First-principles data

zinc blende BeSe by PET-OMAD-S (machine-learned potential) → bulk modulus 76 GPa [measured: bulk modulus = 92.2 GPa (zinc blende (B3), powder, 300 K)]
ordered Ba₀.₅Ca₀.₅S (P4/mmm, tetragonal) by GGA-PBEsol → calculated density 3.624 g/cc, mean nearest-neighbour distance 3.021 Å, mean bond length at the Ca site for 6-fold coordination 3.024 Å, mean bond length at the Ba site for 6-fold coordination 3.024 Å
C₂HfSi (P4̄m2, tetragonal) by GGA-PBEsol → stiffness matrix element C44 18.91 GPa, isotropic Poisson ratio (VRH) 0.400, longitudinal sound speed in the polycrystalline material 5.547 km/s, polycrystalline transverse sound velocity 2.269 km/s, Debye temperature Θ_D from the average sound velocity 325.1 K
rhombohedral GeTe, pressure: 4 GPa by AM05 → volume per atom 24.4 Å^3/atom [measured: GeTe (Fm-3m) at ambient pressure: volume = 27.16 Å³/atom (diffraction)]
antiperovskite Lu3InN (Pm-3m) by GGA-PBEsol (remark: without LO-TO splitting) → maximum zone-center phonon frequency (no LO-TO splitting) 448 cm^-1
AuCuPd₂ (P3m1, trigonal), fixed Pd₂CuIn cell by GGA-PBEsol → average v_F 3.505 10⁵ m/s, polarization-averaged intraband plasma energy 4.766 eV, basal-plane Drude plasma energy ħω_p 4.989 eV, intraband plasma frequency ω_p (E ∥ c) 4.284 eV, direction-averaged ρλ 10.53 10⁻¹⁶ Ω m², ab-plane ρ × λ 8.947 10⁻¹⁶ Ω m²
PtSnTi (F4̄3m, cubic), fixed TiPtGe cell by HSE06 hybrid DFT → computed VBM–CBM gap 1.72 eV
ordered AlP₀.₅Sb₀.₅ (P4̄m2, tetragonal) by SCAN → directionally averaged hole effective mass (harmonic mean) 0.253 m_0